We ran DFT-PBEsol on CoAgAl₂ [P4/mmm, No. 123] (-2% biaxial strain parallel to (001)) and found that its N(E) within ~0.2 eV of EF is 0.365 states/eV per atom, its spin polarization near the Fermi level is 17.29 %, its maximum spin magnetic moment on a single atom is 0.442 Bohr magnetons and its avg. in-plane stress (+ = tension) is -3.017 GPa. When τ-AlMn [P4/mmm, No. 123] is calculated with DFT (LDA), the N(E) within ~0.2 eV of EF is 0.604 states/eV per atom, the average band velocity magnitude at EF is 4.414 10⁵ m/s, the spin polarization near the Fermi level is -38.93 % and the maximum spin magnetic moment on a single atom is 2.022 Bohr magnetons. Experiment gives AlMn (τ, P4/mmm) an ordered moment of 1.94 μB (for Mn). When TlGaPAs [R3m, No. 160] is calculated with PET-MAD-S 1.6 (machine-learned potential), the elastic stiffness constant C44 is 25.94 GPa, the Voigt-Reuss-Hill Poisson ratio ν_VRH is 0.289, the polycrystalline longitudinal sound velocity is 3.927 km/s, the S-wave velocity of the polycrystalline material is 2.139 km/s and the Debye characteristic temperature from elastic data is 242.1 K. We ran DFT-PBEsol on YBaCuRuO₅ [P4mm, No. 99] (-0.8% biaxial strain parallel to (001)) (remark: doubtful) and found that its net magnetization is 0.0 μB per atom. When sphalerite-type copper(I) fluoride is calculated with DFT-PBEsol, the volume per atom is 14 A^3/atom. We ran DFT-PBEsol on HfSnO₄ [Cmmm, No. 65] (+2.4% biaxial strain parallel to (001)) and found that its theoretical minimum direct band gap is 2.089 eV. When CSi3 [P3m1] is calculated with GFN1-xTB (tight binding), the volume per atom is 16 A^3/atom. We ran MACE-MPA-0+D3(BJ) (machine-learned potential) on zinc-blende ZnO and found that its K0 is 138 GPa. Experimentally, ZnO (zincite, P63mc) has a bulk modulus of 139.4 GPa (polycrystal, 298 K, adiabatic, 99% dense, ultrasonic interferometry). We ran MACE-MPA-0 (machine-learned potential) on Au₂CuGe₃ [P-3m1, No. 164] and found that its volume per atom is 19 A^3/atom. We ran PET-OMAD-S (machine-learned potential) on CsGeCl3 [R3m] and found that its K0 is 11 GPa. When Na3BrI2 [P-3m1] is calculated with DFT-PBE, the volumetric mass density is 3.449 g/cm^3, the mean nearest-neighbour distance is 3.162 angstrom, the a is 4.505 angstrom, the c-axis lattice parameter is 11.03 angstrom and the mean bond length between the Na site and its 6 nearest neighbours is 3.187 angstrom. We ran optB88-vdW on Re₄S₅Se₃ [Pm, No. 6] (-4.5% biaxial strain in (001), no Poisson relaxation) and found that its theoretical Eg is 0.0 eV. We ran DFT-PBE on MnGaS₂I [P2/m, No. 10] (constrained to the MnGaSe₂I lattice) and found that its theoretical Eg is 0.3 eV. We ran DFT-PBE on a 2D form of In₂TaNbP₄Br₄ and found that its a is 7.465 angstrom, its cell length b is 13.78 angstrom, its mean nearest-neighbour distance is 2.545 angstrom and its thickness d from the bottommost to the topmost atom is 3.177 angstrom. We ran DFT-PBEsol on KBr [Pm-3m] (remark: without LO-TO splitting) and found that its maximum zone-center phonon frequency (no LO-TO splitting) is 90 cm-1. Measurements on KBr (Fm-3m) find a highest zone-centre phonon of 115 cm⁻¹ (film, far-infrared transmission). We ran DFT (r2SCAN) on forsterite (magnesium orthosilicate) (uniaxial strain ∥ [100]: -1.6%) and found that its conduction-band effective mass is 0.43 mₑ.